DFT results

| crystal | space group | case | functional | remark | result | experiment |
|---|---|---|---|---|---|---|
| monoclinic LaTaO4 | P2_1/c, no. 14 | Sc substituting for La (ScLa), 1 out of 4 | r2SCAN | - | calculated largest energy gap near the Fermi level 4.053 eV; calculated occupied-unoccupied gap 4.053 eV | - |
| clinohedrite (CaH2ZnSiO5) | - | - | PBE0 | - | calculated largest energy gap near the Fermi level 6.302 eV; calculated occupied-unoccupied gap 6.302 eV | - |
| Mg2SiO4 | Fd-3m | Ir substituting for Mg, 1 in 8 | vdW-DF2 | doubtful | calculated largest energy gap near the Fermi level 1.066 eV | undoped Mg2SiO4 (forsterite, Pnma): band gap 8.7 eV (300 K, normal-incidence specular reflectance) |
| MgAgGaSe3 | Cm, no. 8 | I substituting for Se (ISe) (next to 1 Ag, 2 Ga and 1 Mg), 5.56% I doping | PBEsol | - | calculated largest energy gap near the Fermi level 0.251 eV; calculated occupied-unoccupied gap 0.000 eV | - |
| Al6PAs3Sb2 | P3m1, no. 156 | neutral missing Al atom (VAl) (site 6 of 6), 48-atom host supercell | RS-DDH | - | calculated largest energy gap near the Fermi level 0.333 eV; calculated occupied-unoccupied gap 0.000 eV | - |
| alpha-PbO2-type MnF2 | - | - | DD-RSH-CAM | - | calculated largest energy gap near the Fermi level 8.412 eV; calculated occupied-unoccupied gap 8.412 eV; maximum site-projected spin moment 4.720 μB | MnF2 (rutile, P42/mnm): band gap 9.0 eV, ordered moment 5 μB (for Mn) |
| YScN2 | C2/m, no. 12 | neutral missing N atom (VN) (next to 1 Sc and 5 Y), 32-atom host supercell | HSE06 | - | calculated largest energy gap near the Fermi level 0.864 eV; calculated occupied-unoccupied gap 0.000 eV | - |
| CaF2 | Fm-3m, no. 225 | Ti substituting for Ca (TiCa), 1 out of 16 | HSE12 | - | calculated largest energy gap near the Fermi level 5.918 eV; calculated occupied-unoccupied gap 4.058 eV; total spin moment ms of the cell 2 μB; maximum site-projected spin moment 1.635 μB | undoped CaF2 (Fm-3m): band gap 11.8 eV (indirect) |
| anticotunnite Li2O | - | Se substituting for O (SeO), 1 out of 16 | HSE06 | - | calculated largest energy gap near the Fermi level 6.502 eV; calculated occupied-unoccupied gap 6.502 eV | undoped Li2O (Fm-3m): optical gap 6.6 eV (optical absorption) |
| hexagonal perovskite Ba5Ta4O15 | - | Gd substituting for Ba (GdBa) (site 1 of 3), 1 out of 5 | HSE06 | doubtful: the k-mesh, or the interpolation on it, may be too coarse | calculated largest energy gap near the Fermi level 4.267 eV; total spin moment ms of the cell 7 μB | undoped Ba5Ta4O15 (P-3m1): band gap 3.98 eV (powder, UV-vis diffuse reflectance) |
| MgHgSi2P4 | I-4, no. 82 | - | r2SCAN | - | calculated largest energy gap near the Fermi level 1.801 eV; calculated occupied-unoccupied gap 1.801 eV | - |
| Sr3AlO4F | I4/mcm | Ca substituting for Sr (10-fold site), 1 in 12 | DD-PBE0 | - | calculated largest energy gap near the Fermi level 6.939 eV; calculated occupied-unoccupied gap 6.939 eV | - |
| CaNb2O6 | C2/m, no. 12 | - | HSE06 | - | calculated largest energy gap near the Fermi level 5.243 eV; calculated occupied-unoccupied gap 5.243 eV | - |
| HfGe2SiO8 | Pm, no. 6 | neutral missing Si atom (VSi), 48-atom host supercell | r2SCAN+D3(BJ) | - | calculated largest energy gap near the Fermi level 2.102 eV; calculated occupied-unoccupied gap 0.213 eV | - |
| Al6As5Sb | Pmm2, no. 25 | neutral missing Al atom (VAl) (site 2 of 4), 48-atom host supercell | LDA | - | calculated largest energy gap near the Fermi level 1.013 eV; calculated occupied-unoccupied gap 0.000 eV | - |
| HfS2 | - | Te substituting for S (TeS) in a sheet, 1 out of 24 | HSE06 | - | calculated largest energy gap near the Fermi level 1.906 eV; calculated occupied-unoccupied gap 1.906 eV | - |
| Na2ZnO2 | P2_1/c, no. 14 | Li substituting for Na (LiNa) (site 1 of 2), 1 out of 16 | HSE06 | - | calculated largest energy gap near the Fermi level 3.103 eV; calculated occupied-unoccupied gap 3.103 eV | - |
| Al6P2As3Sb | Pmm2, no. 25 | neutral interstitial F (F_i), 24-atom host supercell | HSE06 | - | calculated largest energy gap near the Fermi level 0.797 eV; calculated occupied-unoccupied gap 0.000 eV | - |
| HfGe3Si2N8 | R3m | neutral Ge vacancy, 28-atom cell | HSE06 | - | calculated largest energy gap near the Fermi level 2.513 eV; calculated occupied-unoccupied gap 2.513 eV | - |
| Pb3Sn3Se2Te4 | P-1 | neutral Sn interstitial, 36-atom cell | PBE0 | - | calculated largest energy gap near the Fermi level 0.863 eV; calculated occupied-unoccupied gap 0.863 eV | - |
| alpha-CaB2H8 | Fddd, no. 70 | - | HSE06 | - | calculated largest energy gap near the Fermi level 6.362 eV; calculated occupied-unoccupied gap 6.362 eV | - |
| Rb2KCoH6 | Fm-3m, no. 225 | Cs substituting for Rb (CsRb), 1 out of 8 | HSE06 | - | calculated largest energy gap near the Fermi level 4.364 eV; calculated occupied-unoccupied gap 4.364 eV | - |
| Pb4SSe3 | P2_1/m, no. 11 | neutral missing S atom (VS), 32-atom host supercell | r2SCAN0 | - | calculated largest energy gap near the Fermi level 0.984 eV; calculated occupied-unoccupied gap 0.984 eV | - |
| ScIn4N5 | Cm, no. 8 | neutral native N interstitial (N_i), 30-atom host supercell | vdW-DF2 | - | calculated largest energy gap near the Fermi level 0.507 eV; calculated occupied-unoccupied gap 0.095 eV | - |